Computed values

Crystal; Symmetry; Case; experiment; Theory; Calculated smallest direct gap [eV]
cubic BaTiO3; Pm-3m; -4.5% biaxial strain in (110), no Poisson relaxation; unstrained BaTiO3 (Pm-3m): band gap 3.41 eV (thermal gap from high-temperature equilibrium conductivity (above 600 C), conductivity minimum vs PO2); PBE; 1.774
Li4SrSe2Br2; P4/mmm; +1.5% strain applied along the [110] axis; -; HSE06@PBE; 3.652
ordered Ga0.8Al0.2As; I-4; -; Ga0.8Al0.2As (alloy, F-43m): band gap 1.76 eV (film, low temperature, -400 mV bias, photocurrent onset); SCAN; 0.740
MgZn5Te6; Pmm2; -; -; HSE06@PBE; 2.281
SnWO5; Cm; -; -; WC; 2.034
ordered Sr0.5Ba0.5H2; P4/mmm; -; -; HSE06; 1.937
ordered In0.6Al0.4As; R3m; under biaxial strain of +2% in the (0001) plane; -; PBEsol; 0.147
ordered Sn0.5Ge0.5Se; Cmc21; under biaxial strain of +2.4% in the (100) plane; -; GLLB-SC; 0.715
Ga2AlN3; Immm; -1% uniaxial strain along [001]; Ga2AlN3 (alloy, P63mc): band gap 4.09 eV (film, photoluminescence peak); LDA; 1.443
Al2CS; R3m; -2.4% biaxial strain in the (0001) plane; -; r2SCAN+D3(BJ); 2.103
MgF2; Pa-3; -; MgF2 (P42/mnm): optical gap 11.8 eV (single crystal); GW (G0W0@PBE); 10.86
K2NaScF6; P4/mmm; under biaxial strain of +1.6% in the (110) plane; -; PBE; 4.898
ordered Sn0.1Si0.4Ge0.5; I-4m2; +2% strain applied along the [001] axis; -; PBEsol; 0.225
ordered SnS1.75Se0.25; P3m1; -; -; PBE0@PBE; 2.608
cubic Mg2Ge; -; lattice fixed to that of Mg2Si; unstrained Mg2Ge (Fm-3m): smallest direct gap 1.64 eV; r2SCAN; 1.766
WSSe; P-3m1; -; WSSe (alloy, P63/mmc): optical gap 1.77 eV (1 layer, micro-photoluminescence peak); HSE03; 2.090
Ta3SbN4O4; Cm; -; -; PBEsol; 2.373
Na2O; Fm-3m; shear strain of +3% between the [001] and [110] directions; -; HSE06@PBE; 3.481
tetragonal CaTiO3; I4/mcm; under biaxial strain of -1.2% in the (001) plane; unstrained CaTiO3 (orthorhombic perovskite, Pnma): smallest direct gap 3.5 eV (Gamma-Gamma, approximate); PBEsol; 2.419
YAlN2; P3m1; -; -; PBE0; 4.338
Cu2O; Pn-3m; +1.5% strain applied along the [111] axis; unstrained Cu2O (Pn-3m): band gap 2.2 eV (direct); PBE; 0.534
BiSbTe3; -; isolated sheet, both in-plane lattice constants changed by +3%; -; revPBE; 1.019
wurtzite MgTe; P63mc; under biaxial strain of +1.5% in the (10-10) plane; unstrained MgTe (β, wurtzite, P63mc): band gap 3.49 eV (direct); HSE06; 3.122
Sr2TiZrO6; Fm-3m; -; -; PBE; 2.494